First-principles data

formula & symmetry & theory & remark & result & experimental value \\
\hline
trigonal HgMnAs$_4$O$_{12}$ & #162 & r2SCAN+U & - & largest atomic moment 4.34 μB; magnetisation 0.00 T; lead of parallel spins over the best other order -2 meV per magnetic atom & - \\
trigonal Ti$_7$SnB$_{12}$Sb & #156 & DFT (r2SCAN) & - & largest atomic moment 0.09 μB; magnetisation 0.02 T; size of the spin polarisation at Fermi level 13 %; lead of parallel spins over the best other order 4 meV per magnetic atom & - \\
orthorhombic VFe$_3$B$_4$ (vanadium iron boride) & #59 & DFT (r2SCAN) & the magnetic order is undecided & largest atomic moment 2.06 μB; magnetisation 1.05 T; size of the spin polarisation at Fermi level 36 %; lead of parallel spins over the best other order 0.0 meV per magnetic atom & - \\
tetragonal FeGaAlSe$_4$ (iron gallium aluminum selenide) & #82 & DFT (r2SCAN) & - & largest atomic moment 3.32 μB; magnetisation 0.00 T; lead of parallel spins over the best other order -17 meV per magnetic atom & - \\
Heusler Co$_2$NbAl & - & DFT (r2SCAN) & - & largest atomic moment 1.20 μB; magnetisation 0.45 T; size of the spin polarisation at Fermi level 100 %; lead of parallel spins over the best other order 125 meV per magnetic atom & ordered moment 0.67 μB (for Co), saturation moment per atom 0.338 μB (L2_1) \\
triclinic RaMo$_6$O$_{12}$ (radium molybdenum oxide) & #1 & hybrid DFT (HSE06) & - & largest atomic moment 0.69 μB; magnetisation 0.00 T & - \\
cubic VRu$_8$Si$_7$ (vanadium ruthenium silicide) & #221 & DFT (r2SCAN) & - & largest atomic moment 1.06 μB; magnetisation 0.00 T; size of the spin polarisation at Fermi level 0.00 %; lead of parallel spins over the best other order -7 meV per magnetic atom & - \\
Ba5Ru4O15 & R-3m & DFT (r2SCAN) & - & largest atomic moment 1.35 μB; magnetisation 0.00 T; lead of parallel spins over the best other order -153 meV per magnetic atom & - \\
rhombohedral NaBiNiWO$_6$ & #146 & hybrid DFT (HSE06) & - & largest atomic moment 1.73 μB; magnetisation 0.00 T; lead of parallel spins over the best other order -5.7 meV per magnetic atom & - \\
cubic intermetallic Co$_7$Al & #225 & DFT (r2SCAN) & - & largest atomic moment 1.94 μB; magnetisation 1.53 T; size of the spin polarisation at Fermi level 68 %; lead of parallel spins over the best other order 135 meV per magnetic atom & - \\
Fe3Ni4Al8 & Pm-3m & DFT (r2SCAN) & - & largest atomic moment 1.87 μB; magnetisation 0.06 T; size of the spin polarisation at Fermi level 25 %; lead of parallel spins over the best other order -69 meV per magnetic atom & - \\
orthorhombic Cu$_2$PdPt$_2$O$_5$ (copper palladium platinum oxide) & #66 & DFT (r2SCAN) & - & largest atomic moment 0.58 μB; magnetisation 0.00 T; lead of parallel spins over the best other order -42.9 meV per magnetic atom & - \\
tetragonal intermetallic V$_7$Mn$_6$Fe$_2$ & #139 & DFT (r2SCAN) & - & largest atomic moment 2.65 μB; magnetisation 0.27 T; size of the spin polarisation at Fermi level 2 % & - \\
rhombohedral intermetallic Zr$_2$CrAl$_3$ & #166 & DFT (r2SCAN) & - & largest atomic moment 3.04 μB; magnetisation 0.00 T; size of the spin polarisation at Fermi level 0.00 %; lead of parallel spins over the best other order -164 meV per magnetic atom & - \\
rhombohedral La$_2$FeAlO$_6$ (lanthanum iron aluminum oxide) & #155 & DFT (r2SCAN) & - & largest atomic moment 3.82 μB; magnetisation 0.00 T; lead of parallel spins over the best other order -192 meV per magnetic atom & - \\
Ti2IrO6 & P42/mnm & DFT (r2SCAN) & - & largest atomic moment 0.44 μB; magnetisation 0.12 T; size of the spin polarisation at Fermi level 100 %; lead of parallel spins over the best other order 13 meV per magnetic atom & - \\